First-principles data

Calculations on Ba₂Au₃AgGa₄ (No. 21) with HISS yield a near-Fermi-level density of states (DOS, window half-width ≈ 0.4 eV) of 0.440 states/eV per atom.
With r²SCAN+D3(BJ), we obtain for β-indium(II) selenide a unit cell dimension a of 4.021 Å, a unit-cell parameter c of 16.96 Å, a ρ of 5.420 g/cm³, a mean distance to the closest neighbouring atom of 2.644 Å and an average layer spacing d_avg of 8.479 Å. When it is measured, a = 4, c = 16.62 Å (powder, X-ray diffraction) and the density is 5.55 g/cm³ (hexagonal).
With hybrid DFT (HSE06), we obtain for the (11-20) surface of InGa3AsSb3 (R3m) (4.3 Å film) a computed band gap Eg of 1.71 eV.
Calculations on tellurium on the zinc site (Te_{Zn}) in zinc tungsten oxide (No. 13) (substituted fraction x = 1/4) with r²SCAN+D3(BJ)-ATM yield a substitution energy of 5.43 eV.
Calculations on Rb₂PdF₂Cl₂ (No. 25) with hybrid DFT (HSE06) yield a computed HOMO-LUMO energy gap ΔEHL of 3.377 eV.
Calculations on the (11-20) surface plane of KRhTe₂ (No. 160) (6.1 Å thick layer) with DFT (r2SCAN) yield a computed band gap Eg of 0.17 eV.
With DFT (PBEsol), we obtain for the (100) surface plane of NbNi₂Al₅ (No. 139) (3.9 Å thick layer) a computed band gap Eg of 0.00 eV.
With hybrid DFT (HSE06), we obtain for gold on the platinum site (Au_{Pt}) (next to 8 Al, 1 Cu, 4 Ni and 1 Pt) in Pt₂Ni₃CuAl₆ (No. 8) (substituted fraction x = 1/6) (remark: doubtful: it includes the strain energy of another functional's geometry) a substitution energy of 1.86 eV.
With hybrid DFT (HSE06), we obtain for Cs₂CaZn₂S₄ (No. 12) a volume of 27.0 A^3/atom.
With WC, we obtain for Si₃Ge₂Sn (No. 119) a computed band gap Eg of 0.18 eV.
With hybrid DFT (HSE06), we obtain for PtIBrCl (No. 5) a computed band gap Eg of 1.37 eV.
Calculations on a neutral vacancy on the gallium sublattice (V_{Ga}) (site 2 of 4) in Ga₄Al₃N₅P₂ (No. 8) (calculated in a cell of 28 atoms) with DFT (PBEsol) (remark: doubtful: the moment doesn't fit the electron count, so bands are partly filled on this k-mesh) yield a net spin magnetisation per cell of 1.874 μ_B and a largest on-site spin moment of 0.404 μ_B.